Calculated properties

bismuth antimonate (space group No. 2) (pressurized to 5 GPa) was studied in DFT-PBEsol, where its enthalpy difference with respect to the P-4m2 structure equals -278.0 meV atom⁻¹.

Within PET-MAD-S 1.6 (machine-learned potential), α-cristobalite germanium oxide (-1.6% (001) biaxial strain) is found to have an atomic volume of 14.3 Å³/atom. Experiment gives unstrained GeO2 (P42/mnm) a volume of 9.20 Å³/atom (diffraction).